Calculated properties

At the r2SCAN level, CuPt2 in #62 shows a volume of 14.2 Å³/atom. At the r2SCAN+rVV10 level, a (010) slab of In4CdSb4Se in #44 shows an IE (semilocal DFT) of 4.72 eV and a semilocal EA of 4.42 eV. At the r2SCAN+rVV10 level, Zn3Ca2Ge in #26 shows a compression modulus of 58 GPa. According to r2SCAN, Nd4O4Se3 in Amm2 (remark: 4f levels left out) has a theoretical E_g of 1.73 eV. In experiments on it, the band gap is 1.9 eV (powder, diffuse reflectance). At the r2SCAN+rVV10 level, CsAsBr4 in #12 shows a shear modulus of elasticity of 5 GPa and a modulus of elasticity in tension of 14 GPa. At the r2SCAN level, GaCu6Pd12 in #148 shows a D_calc of 10.89 g/cm3, an energy above the convex hull of competing phases of 33 meV per atom, an atomization energy per atom of 4.13 eV atom⁻¹ and an electronic DOS g(E_F) of 0.65 per eV per atom. According to r2SCAN+U+rVV10, Sn5Ti5O14 in #1 has a net magnetic moment μ of 0.00 μ_B/atom. According to r2SCAN+rVV10, the (1-10) surface of CaAs2P in P-1 has an E_vac − E_F of 4.95 eV. At the r2SCAN level, Rh17V36MgC18 in #187 shows a shear modulus of elasticity of 101 GPa and a modulus of elasticity in tension of 267 GPa. According to HSE06, CdZnGe2As4 in I-4 has a theoretical E_g of 0.71 eV. According to r2SCAN+rVV10, Pd2Li2H in #123 has a shear modulus of elasticity of 36 GPa and a modulus of elasticity in tension of 95 GPa. At the r2SCAN level, a (411) slab of cubic ZrBaO3 in #221 (remark: may be polar) shows an E_surf of 1.90 J/m^2. At the r2SCAN level, AlV2C MAX phase in #194 shows a net magnetic moment μ of 0.00 μ_B/atom. At the r2SCAN+rVV10 level, ScSbTe3 in #160 shows a formation energy of -0.77 eV atom⁻¹. According to r2SCAN, a (210) slab of AgCu4Sc in #216 has an E_surf of 1.73 J/m^2. At the r2SCAN+rVV10 level, chalcopyrite MgSiP2 in I-42d shows a shear modulus of elasticity of 37 GPa and a modulus of elasticity in tension of 96 GPa. At the r2SCAN+rVV10 level, Cd2TeSe in #115 shows a formation energy of -0.61 eV atom⁻¹. According to r2SCAN, wolframite-type TaScO4 in #13 has a D_calc of 6.89 g/cm3, an energy above the convex hull of competing phases of -71 meV per atom and an atomization energy per atom of 7.37 eV atom⁻¹. At the r2SCAN level, the point defect Va_O× in CuAg2PO4 in #1 shows a net moment change per monovacancy (ΔM_vac) of 0.00 Bohr magnetons. According to r2SCAN, UPt3B in P4mm has a formation energy of -0.78 eV atom⁻¹. According to PBEsol, a (10-11) slab of mu-Ni6Nb7 (non-spin-polarized) has an E_surf of 2.71 J/m^2. At the HSE06 level, BaHCl3 in #11 shows a theoretical E_g of 6.99 eV. According to r2SCAN, InScY2 in #11 has an elongation of the equilibrium crystal shape of 1, a Wulff shape flatness of 1.02, a surface area fraction of the dominant form on the equilibrium crystal shape of 27 %, an area-averaged γ of the equilibrium crystal shape (ECS) of 1.08 J/m^2, a formation energy at a particle size of 5 nm of -0.092 eV atom⁻¹ and a sphericity (Wulff construction) of 0.94. At the r2SCAN level, Y2RhGe in P21/m shows a net magnetic moment μ of 0.00 μ_B/atom.